PET-OMat-S (machine-learned potential) predicts that hexagonal AgMgN [P63/mmc, #194] has a lowest zone-center optical phonon frequency (negative if imaginary) of -110.3 cm-1. DFT-PBE predicts that Nb2CSn MAX phase has a volume per atom of 16.2 A^3/atom. DFT-PBEsol predicts that MoWCo6 [P-6m2] has a magnetic moment of 0.20 μB per atom. DFT-r2SCAN predicts that zinc-blende InBi (remark: doubtful: it includes the strain energy of another functional's geometry) has a relative total energy (P4/nmm phase taken as zero) of -97.56 meV/atom. HSE06@PBE gives a sheet of Bi3SbTe6 (+0.8% biaxial strain in its plane) an electron affinity of 4.37 eV. PBE+U predicts that AgFeSi2O6 [C2/c] has a highest spin magnetic moment among all atomic sites of 4.340 μ_B. TPSS predicts that hexagonal Ti3Co3GeSi2 [P-6, #174] has a density of electronic states g(E) within roughly 0.2 eV on either side of the Fermi level of 0.757 states/eV per atom. DFT-PBE gives orthorhombic Fe2Co3Ni3 [Pmmm, #47] (+4.5% biaxial strain in the (001) plane) a magnetic moment of 1.56 μB per atom. PW91 predicts that Pt3Li [Pm-3m] has a density of electronic states g(E) within roughly 0.2 eV on either side of the Fermi level of 0.596 states/eV per atom, a modulus of rigidity (Hill average) of 79.13 GPa, a VRH-averaged elastic modulus E of 207.7 GPa, an elastic stiffness constant C11 of 256.5 GPa, an elastic stiffness constant C12 of 148.4 GPa and an elastic stiffness constant C44 of 102.2 GPa. revPBE+D3 predicts that rhombohedral ordered In0.5Ga0.5N [R3m, #160] (+0.75% biaxial strain in the (0001) plane) has an energy difference ΔE with respect to the unstrained lattice of 1.299 meV/atom and a ⟨σ∥⟩ (tension positive) of 1.992 GPa. DFT-PBE predicts that V2H [C2/m] (+1% biaxial strain in the (001) plane) has a density of electronic states g(E) within roughly 0.2 eV on either side of the Fermi level of 0.728 states/eV per atom, a mean magnitude of the group velocity on the Fermi surface of 3.360 10⁵ m/s, an energy difference ΔE with respect to the unstrained lattice of 1.610 meV/atom and a ⟨σ∥⟩ (tension positive) of 2.743 GPa. LAK predicts that mullite-type Bi2Al4O9 (-1.5% biaxial strain in the (001) plane) has a calculated direct gap Eg,dir of 3.234 eV. mBJ predicts that monoclinic Sc2TaNbO8 [P2, #3] (P2 order with 50% unlike pairs) has a calculated VBM–CBM gap of 3.68 eV. DFT-PBE gives orthorhombic Zn3Se2Te [Imm2, #44] a volume per atom of 25.4 A^3/atom. DFT-PBE predicts that rhombohedral In3Ga4As3Sb4 [R3m, #160] (+1.5% uniaxial strain along [0001]) has an energy difference ΔE with respect to the unstrained lattice of 1.716 meV/atom and an axial stress under uniaxial loading (tensile positive) of 1.229 GPa. PET-OMat-S (machine-learned potential) predicts that tetragonal Nb2Cr2CN [P4mm, #99] has a lowest zone-center optical phonon frequency (negative if imaginary) of 145.8 cm-1. DFT-PBE predicts that hexagonal ordered Si0.5Ge0.5 [P63/mmc, #194] (at 4 GPa) (remark: doubtful: it includes the strain energy of another functional's geometry) has a ΔH relative to the zinc blende (B3) phase of 240.8 meV/atom. DFT-PBE gives Ni [Fm-3m] a bulk elastic modulus of 195 GPa. In the lab, it shows a bulk modulus of 188 GPa (fcc, 0 K). PET-OMat-S (machine-learned potential) predicts that B1 HfN (-2.4% biaxial strain in the (001) plane) has a lowest zone-center optical phonon frequency (negative if imaginary) of 449.9 cm-1. DFT-PBE predicts that tetragonal MoGe2 (+0.5% biaxial strain in the (001) plane) has a volume per atom of 15.5 A^3/atom. When unstrained MoGe2 (Pnma) is measured, the volume is 15.65 Å³/atom (diffraction). DFT-PBEsol gives W3MoO12 [I4mm] (-1% biaxial strain in the (001) plane) an a-axis lattice constant of 7.449 Å, a lattice constant c of 7.953 Å, a crystallographic density Dx of 6.317 g/cm³, an average nearest-neighbor distance of 1.816 Å, a shortest O–neighbor distance in the first coordination shell of 1.728 Å and a distance from O to its farthest first-shell neighbor of 1.891 Å. PET-OMAD-S (machine-learned potential) predicts that orthorhombic TiGeO4 [Cmmm, #65] (+1% biaxial strain in the (010) plane) has a volume per atom of 10.1 A^3/atom. PET-OMat-S (machine-learned potential) predicts that rhombohedral ordered Ge1.5Si1.5N4 [R-3m, #166] (+2.4% uniaxial strain along [1-100]) has an energy difference ΔE with respect to the unstrained lattice of 8.295 meV/atom and an axial stress under uniaxial loading (tensile positive) of 11.64 GPa. DFT-r2SCAN gives MoSi2-type OsAl2 (+1.6% biaxial strain in the (001) plane) an energy difference ΔE with respect to the unstrained lattice of 8.664 meV/atom and a ⟨σ∥⟩ (tension positive) of 6.140 GPa.